Experiment gives Se (P3121) a volume of 27.26 Å³/atom (diffraction). According to r2SCAN+D3(BJ), Se (selenium) [P3₁21, trigonal] has a mean atomic volume of 27.0 Å^3/atom.

At the MACE-MPA-0 (machine-learned potential) level, Cu₃Ni₂ [C2/m, monoclinic] shows a mean atomic volume of 11.5 Å^3/atom.

When MnPt (P4/mmm) is measured, the volume is 14.66 Å³/atom (diffraction). According to HSEsol, MnPt [Pmma] (remark: not the ground state; doubtful) has a mean atomic volume of 14.9 Å^3/atom.

At the TM level, Y2ScAl6 [P6/mmm] shows a mean atomic volume of 19.7 Å^3/atom.

As measured, unstrained YVO4 (I41/amd) has a volume of 13.28 Å³/atom (diffraction). According to MACE-MPA-0+D3(BJ) (machine-learned potential), scheelite-type yttrium orthovanadate [I4₁/a, tetragonal] (biaxially strained by -1% in the (100) plane) has a mean atomic volume of 12.0 Å^3/atom.

At the DFT (r2SCAN) level, Rb3SbF6 [R3] shows a mean atomic volume of 20.6 Å^3/atom.

According to MS-B86bl, ZnCs₂Cl₃F₂ [Amm2, orthorhombic] has a mean atomic volume of 30.9 Å^3/atom.

When In2O3 (R-3c) is measured, the volume is 12.61 Å³/atom (diffraction). According to DFT-PBEsol, In₂O₃ (indium(III) oxide) [P4̄2₁c, tetragonal] has a mean atomic volume of 15.3 Å^3/atom.